Calculated properties

Formula & Space group & Case & Functional & Remark & Result & measured \\
\hline
orthorhombic perovskite strontium zirconium trioxide & Pnma & Mo_Zr center, Mo doping level: 12.5% & DD-RSH-CAM & doubtful & computed largest spacing between adjacent energy levels near the Fermi level 3.332 eV & - \\
K2H2VOF5 & C2/c & Mn_V center, 1-in-4 replacement & GGA-PBEsol & - & computed largest spacing between adjacent energy levels near the Fermi level 1.256 eV; computed energy of the lowest unoccupied state relative to the highest occupied state 0.000 eV & - \\
indium aluminum phosphide InAl5P6 & C222 & P_i^{×} center, cell size N_atoms = 24 & r²SCAN & - & computed largest spacing between adjacent energy levels near the Fermi level 0.339 eV; computed energy of the lowest unoccupied state relative to the highest occupied state 0.000 eV & - \\
calcium scandium nickel oxide CaSc4NiO8 & R3m & V_Ni^{×} center, cell size N_atoms = 56 & HSE & doubtful & computed largest spacing between adjacent energy levels near the Fermi level 2.326 eV & - \\
LiAuP2 & C2/m & - & r²SCAN & - & computed largest spacing between adjacent energy levels near the Fermi level 0.411 eV; computed energy of the lowest unoccupied state relative to the highest occupied state 0.411 eV & - \\
Be2HgZnSe4 & Cm & As substituting for Se (next to 3 Be and 1 Zn), 6.25% As & GGA-PBEsol & - & computed largest spacing between adjacent energy levels near the Fermi level 1.045 eV; computed energy of the lowest unoccupied state relative to the highest occupied state 0.000 eV & - \\
ferrous selenate (FeSeO4) & Pmn2_1 & N_O center (site 1 of 3), N doping level: 6.25% & HSE & not the ground state; doubtful & computed largest spacing between adjacent energy levels near the Fermi level 1.540 eV & - \\
barium copper oxide BaCu3O4 & Cmmm & - & HSE & doubtful & computed largest spacing between adjacent energy levels near the Fermi level 2.631 eV; computed energy of the lowest unoccupied state relative to the highest occupied state 2.631 eV; largest single-site spin moment (m_max) 0.647 μ_B & - \\
NaYO2 & C2/c & - & HSE & - & computed largest spacing between adjacent energy levels near the Fermi level 5.965 eV; computed energy of the lowest unoccupied state relative to the highest occupied state 5.965 eV & - \\
alpha-MoO3 & Pnma & - & HSEsol & - & computed largest spacing between adjacent energy levels near the Fermi level 3.239 eV; computed energy of the lowest unoccupied state relative to the highest occupied state 3.239 eV & band gap 2.9 eV (crystalline) \\
paraelectric barium aluminum oxide & - & Fe_Al center, Fe doping level: 8.33% & DD-r²SCANH & - & computed largest spacing between adjacent energy levels near the Fermi level 7.061 eV; computed energy of the lowest unoccupied state relative to the highest occupied state 7.061 eV; cell spin magnetic moment 5 μ_B; largest single-site spin moment (m_max) 4.217 μ_B & BaAl2O4 (P63): optical gap 6.5 eV (roughly, at 10 K, by ultraviolet excitation spectroscopy, on a powder) \\
cesium lanthanum iodide Cs3LaI6 & P4_2/m & - & PBE0 & - & computed largest spacing between adjacent energy levels near the Fermi level 5.013 eV; computed energy of the lowest unoccupied state relative to the highest occupied state 5.013 eV & - \\
tungstia (WO3) & P6_3cm & - & GGA-PBEsol & - & computed largest spacing between adjacent energy levels near the Fermi level 1.647 eV; computed energy of the lowest unoccupied state relative to the highest occupied state 1.647 eV & WO3 (phase not stated): band gap 2.8 eV (orthorhombic) \\
indium gallium aluminum nitride InGa2Al5N8 & P-4m2 & V_N^{×} center (next to 2 Al, 1 Ga and 1 In), cell size N_atoms = 32 & HSE & - & computed largest spacing between adjacent energy levels near the Fermi level 2.284 eV; computed energy of the lowest unoccupied state relative to the highest occupied state 0.642 eV; cell spin magnetic moment 1 μ_B; largest single-site spin moment (m_max) 0.051 μ_B & - \\
SnSSe & P6_3mc & In_Sn center, 1-in-8 replacement & r²SCAN+rVV10 & doubtful: the cells may be in different spin or electronic states, so their differences needn't come from the stated change & computed largest spacing between adjacent energy levels near the Fermi level 0.881 eV & SnSSe (alloy, P-3m1): band gap 1.59 eV (nanostructure, diffuse reflectance) \\
Ga8TeSe6S & P3m1 & - & GW (G0W0@r²SCAN) & - & computed largest spacing between adjacent energy levels near the Fermi level 1.655 eV; computed energy of the lowest unoccupied state relative to the highest occupied state 1.655 eV & - \\
gallium monosulfide (GaS) & R-3m & Ge_Ga center, 1-in-14 replacement & HSE06+D3(BJ) & - & computed largest spacing between adjacent energy levels near the Fermi level 1.323 eV; computed energy of the lowest unoccupied state relative to the highest occupied state 0.532 eV; cell spin magnetic moment 1 μ_B; largest single-site spin moment (m_max) 0.170 μ_B & GaS (3-layer polytype, R-3m): band gap 2.55 eV (film, room-temperature photoluminescence) \\
InO & I4/mmm & Pb substituting for In, 25% Pb & HSE & - & computed largest spacing between adjacent energy levels near the Fermi level 0.402 eV; computed energy of the lowest unoccupied state relative to the highest occupied state 0.000 eV & - \\
Al2NP & R3m & Sn_P center, 1-in-7 replacement & HSE06+D3(BJ) & doubtful: a hybrid seldom loses a moment, so this one has probably kept a false state from its start & computed largest spacing between adjacent energy levels near the Fermi level 0.301 eV; computed energy of the lowest unoccupied state relative to the highest occupied state 0.000 eV; cell spin magnetic moment 0.000 μ_B; largest single-site spin moment (m_max) 0.000 μ_B & - \\
H4MnO2Cl2 & C2/m & Cu_i^{×} center, cell size N_atoms = 36 & HSEsol & not the ground state; doubtful: the moment doesn't fit the electron count, so bands are partly filled on this k-mesh & computed largest spacing between adjacent energy levels near the Fermi level 3.855 eV; computed energy of the lowest unoccupied state relative to the highest occupied state 0.000 eV; cell spin magnetic moment 19.25 μ_B; largest single-site spin moment (m_max) 4.531 μ_B & - \\
Al4PAsSb2 & R3m & V_Al^{×} center (next to 1 P and 3 Sb), cell size N_atoms = 32 & HSE & - & computed largest spacing between adjacent energy levels near the Fermi level 0.697 eV; computed energy of the lowest unoccupied state relative to the highest occupied state 0.000 eV & - \\
indium tin sulfide In2Sn3S7 & P2_1/m & - & GGA-PBEsol & - & computed largest spacing between adjacent energy levels near the Fermi level 0.393 eV; computed energy of the lowest unoccupied state relative to the highest occupied state 0.393 eV & - \\
HgLi2SiSe4 & I-42m & - & HSE & - & computed largest spacing between adjacent energy levels near the Fermi level 2.217 eV; computed energy of the lowest unoccupied state relative to the highest occupied state 2.217 eV & - \\
lanthanum yttrium oxide La4Y2O9 & Cm & - & HSE & - & computed largest spacing between adjacent energy levels near the Fermi level 5.351 eV; computed energy of the lowest unoccupied state relative to the highest occupied state 5.351 eV & - \\